First-principles data

Ce6Si4S17 (P-1) | GGA-PBEsol | m_spin(Ce) 1.01 μ_B
wakefieldite (cerium vanadate) | DFT-LDA | m_spin(Ce) 0.65 μ_B
monoclinic CeClMoO₄ (Pc) | revPBE+D3 | m_spin(Ce) 0.81 μ_B | m_spin(Mo) 0.07 μ_B
CeN (Fm-3m) | HSEsol | m_spin(Ce) 0.88 μ_B
orthorhombic CdCeCsSe₃ (Cmcm) | r2SCAN+D4 | m_spin(Ce) 1.02 μ_B
tetragonal CeIn₅Rh (P4/mmm) | PBE0 | m_spin(Ce) 0.99 μ_B; vs lab value: ordered moment = 0.75 μB (for Ce)
tetragonal CeRu₂Si₂ (I4/mmm) | vdW-DF2 | m_spin(Ce) 0.87 μ_B
CeRhAs (Pnma) | AM05 | m_spin(Ce) 0.00 μ_B
CeNi2Al3 (P6/mmm) | r²SCAN | m_spin(Ce) 0.67 μ_B
cubic CeSn₃ (Pm3̄m) | r2SCAN+rVV10 | m_spin(Ce) 0.95 μ_B
hexagonal AlCe₃ | B3LYP | m_spin(Ce) 1.16 μ_B
CePt2 (Fd-3m) | HSE | m_spin(Ce) 1.00 μ_B